GGA-PBEsol run on EuMg2Ge2 (Fmmm, No. 69) finished: magnetic moment = 1.40 μB per atom
r²SCAN run on Ca6Mg5Al (C2/m, No. 12), Sn incorporated on the Mg sublattice (Sn_Mg) (site 1 of 3), 1 out of 10 (remark: doubtful: it includes the strain energy of another functional's geometry) finished: substitution energy = -1.44 eV
GGA-PBEsol run on LaYBi2 (R-3m, No. 166) finished: formation energy = -1.01 eV per atom
optB86b-vdW run on Ti3Ta4NbC4 (P3m1, No. 156) (remark: doubtful: it includes the strain energy of another functional's geometry) finished: formation energy = -0.65 eV per atom
GGA-PBEsol run on TiTaCo2 (P4/mmm) (remark: without LO-TO splitting) finished: highest zone-center phonon = 282 cm⁻¹
HSE run on Rb4HfTe4 (I-42m, No. 121), (110)-oriented surface, d_slab = 10.5 Å finished: computed smallest direct gap = 3.034 eV
HSE run on ordered W0.5Mo0.5C (Imm2, No. 44), Se incorporated on the C sublattice (Se_C) (next to 4 Mo and 2 W), 1 out of 16 finished: density of states within about 0.4 eV of the Fermi level = 0.120 states/eV per atom
r²SCAN run on HfFeNi4 (R3m, No. 160) finished: Poisson's ratio (Hill average) = 0.294, longitudinal speed of sound in a polycrystal = 5.480 km/s, transverse speed of sound in a polycrystal = 2.958 km/s, elastic Debye temperature = 424.5 K
MACE-MPA-0 (machine-learned potential) run on Ga8Se5S3 (P3m1), Sn substituting for Ga (site 2 of 8), 1 in 24 (remark: doubtful: it includes the strain energy of another functional's geometry) finished: substitution energy = 1.05 eV
DD-PBE0 run on TiSi7C8 (Cm, No. 8) finished: computed widest gap near the Fermi level = 2.439 eV, computed gap between filled and empty levels = 2.439 eV
DFT-LDA run on stannite copper cadmium tin sulfide, Mo incorporated on the Sn sublattice (Mo_Sn), 1 out of 5 (remark: doubtful: the moment doesn't fit the electron count, so bands are partly filled on this k-mesh) finished: computed widest gap near the Fermi level = 0.236 eV, computed gap between filled and empty levels = 0.000 eV; vs observed: undoped Cu2CdSnS4 (I-42m): band gap = 1.38 eV
r²SCAN run on MnCu4ZnAl2 (P4/mmm, No. 123), neutral Cu monovacancy (V_Cu), supercell size: 32 atoms, reference: pure elements (remark: doubtful: it includes the strain energy of another functional's geometry) finished: formation energy = 0.72 eV
r2SCAN+SOC run on VPd11 (Cmmm, No. 65), (010)-oriented surface, d_slab = 11.6 Å finished: computed band gap = 0.00 eV
WC run on GaGe2Bi (I-42d, No. 122), (110)-oriented surface, d_slab = 8.5 Å finished: density of states within about 0.2 eV of the Fermi level = 0.226 states/eV per atom
WC run on Mn3FeAl4 (P4/mmm), Os substituting for Fe, 1 in 4 finished: density of states within about 0.4 eV of the Fermi level = 0.839 states/eV per atom, spin polarisation near the Fermi level = -46.52 %, net spin moment of the cell = 24.69 μB, largest spin moment on one atom = 2.119 μB
r²SCAN run on MgIrZn (I4mm) finished: density of states within about 0.2 eV of the Fermi level = 0.241 states/eV per atom, mean Fermi velocity = 7.994 10⁵ m/s